DFT results

We ran PBE+U on orthorhombic Sr4MnOsO8 (Cmmm, orthorhombic) and found that its volume is 14.3 Å³/atom.
We ran r²SCAN on Nb4C3Si MAX phase ([0001] axis strained uniaxially by -1%) and found that its volume is 12.5 Å³/atom.
When monoclinic Hf2ZrGeO8 (P2/m, monoclinic) (biaxially strained by -1% in the (001) plane) is calculated with GGA-PBEsol, the volume is 11.6 Å³/atom.
When rhombohedral MgCdS2 (R3m, rhombohedral) is calculated with GGA-PBE, the volume is 24.6 Å³/atom.
When Ga2Al2AsP3 (Fmm2) is calculated with PBE+D3(BJ), the volume is 21.1 Å³/atom.
When La3FeAl2O9 (P4/mmm) (-2% uniaxial strain along [001]) is calculated with GGA-PBEsol, the volume is 10.8 Å³/atom.
We ran GGA-PBEsol on monoclinic TiSiN2O (Cc, monoclinic) and found that its volume is 14.1 Å³/atom.
We ran GGA-PBEsol on hexagonal MgFBr (P63/mmc, hexagonal) and found that its volume is 23.0 Å³/atom.
When tetragonal Hg2Sn2SeTe3 (P4/mmm, tetragonal) is calculated with GGA-PBE, the volume is 29.7 Å³/atom.
We ran GGA-PBEsol on hexagonal MoSiC2 (P63mc, hexagonal) (biaxially strained by +1% in the (0001) plane) and found that its volume is 11.7 Å³/atom.
Experimentally, CoB (Pnma) has a volume of 7.86 Å³/atom (diffraction). We ran GGA-PBE on orthorhombic CoB (Cmcm, orthorhombic) and found that its volume is 7.8 Å³/atom.
When monoclinic Ti3MoSi3Ge (Pm, monoclinic) (biaxially strained by -1.5% in the (001) plane) is calculated with GGA-PBE, the volume is 14.8 Å³/atom.
When monoclinic Sc2In2GaN5 (Cm, monoclinic) is calculated with GGA-PBEsol, the volume is 11.4 Å³/atom.
In the lab, unstrained BaTiO3 (P4mm) shows a volume of 12.81 Å³/atom (298 K, diffraction). We ran rigid-ion Morse (force field) on tetragonal BaTiO3 (P4mm) (-3% uniaxial strain along [001]) (remark: doubtful) and found that its volume is 12.7 Å³/atom.
When rhombohedral AgZrS2 (R3m, rhombohedral) is calculated with r²SCAN, the volume is 19.5 Å³/atom.
In experiments on Nd2NiO4 (Cmce) at ambient pressure, the volume is 13.04 Å³/atom (diffraction). We ran GGA-PBEsol on Nd2NiO4 (Fmmm) (at 5 GPa) and found that its volume is 11.9 Å³/atom.
When monoclinic CuGaW2O8 (C2/c, monoclinic) (biaxially strained by -2% in the (100) plane) is calculated with PET-MAD-S 1.6 (machine-learned potential), the volume is 10.5 Å³/atom.
When tetragonal GeSiO4 (P-421m, tetragonal) is calculated with GGA-PBE, the volume is 8.9 Å³/atom.
When monoclinic InGaAl2AsP2Sb (Pm, monoclinic) is calculated with GGA-PBEsol, the volume is 24.2 Å³/atom.
We ran PET-MAD-S 1.6 (machine-learned potential) on orthorhombic In3GaAsSb3 (Pmm2, orthorhombic) and found that its volume is 31.7 Å³/atom.
When SnGeTe2 (Pmn21) is calculated with rVV10, the volume is 32.1 Å³/atom.
When BiSbSe3 (Cm) is calculated with PET-OMat-S+D3(BJ) (machine-learned potential), the volume is 27.1 Å³/atom.
We ran GGA-PBEsol on InGaN2 (R3m) (at 1 GPa) and found that its volume is 13.3 Å³/atom.
As measured, SiSe2 (Ibam) has a volume of 28.25 Å³/atom (diffraction). We ran r2SCAN+D3(BJ) on orthorhombic SiSe2 and found that its volume is 27.8 Å³/atom.
Experiment gives RuSe2 (Pa-3) at ambient pressure a volume of 17.41 Å³/atom (diffraction). We ran GGA-PBEsol on cubic RuSe2 (under 6 GPa) and found that its volume is 16.7 Å³/atom.
When tetragonal TiTaC2 (P4/mmm, tetragonal) is calculated with GGA-PBE, the volume is 10.8 Å³/atom.
When NbNi9Al2 (P4/mmm) (+1.5% uniaxial strain along [100]) is calculated with GGA-PBEsol, the volume is 11.3 Å³/atom.
We ran DFT-LDA on tetragonal TiNbN2 (P4/mmm, tetragonal) ([001] axis strained uniaxially by +1%) and found that its volume is 9.8 Å³/atom.
When hexagonal BiNbC2 (P63mc, hexagonal) is calculated with PBE+D3(BJ), the volume is 18.5 Å³/atom.
When tetragonal MnPtNi6 (P4/mmm, tetragonal) ([110] axis strained uniaxially by -1%) is calculated with MACE-MPA-0 (machine-learned potential), the volume is 11.8 Å³/atom.
When Sr2ZrPbO6 (I4/m) is calculated with GGA-PBE, the volume is 15.0 Å³/atom.
When MoFe (R-3m) is calculated with SevenNet-l3i5 (machine-learned potential) (remark: not the ground state), the volume is 13.7 Å³/atom.